[a learned potential, on a structure that the potential relaxed and DFT didn't] ZrSi in Fm-3m: MLIP-relaxed volume (no DFT relaxation) = 19.24 Å³/atom, ΔEf with both energy and relaxation from an ML potential instead of DFT = -0.703 eV per atom, energy relative to competing phases from a machine-learning potential, on a geometry optimized with the potential but not with DFT = 258 meV/atom [experiment: ZrSi (Cmcm): volume 17.49 Å³/atom (diffraction); ZrSi (FeB type, Pnma): formation enthalpy -37 kcal/mol (298 K)]
[a learned potential, on a structure that the potential relaxed and DFT didn't] HfZr2N4 in Pnma: MLIP-relaxed volume (no DFT relaxation) = 11.99 Å³/atom, ΔEf with both energy and relaxation from an ML potential instead of DFT = -1.718 eV per atom, energy relative to competing phases from a machine-learning potential, on a geometry optimized with the potential but not with DFT = 10 meV/atom
[a learned potential, on a structure that the potential relaxed and DFT didn't] Zn2TaN3 in Immm: MLIP-relaxed volume (no DFT relaxation) = 10.34 Å³/atom, ΔEf with both energy and relaxation from an ML potential instead of DFT = -0.440 eV per atom, energy relative to competing phases from a machine-learning potential, on a geometry optimized with the potential but not with DFT = 145 meV/atom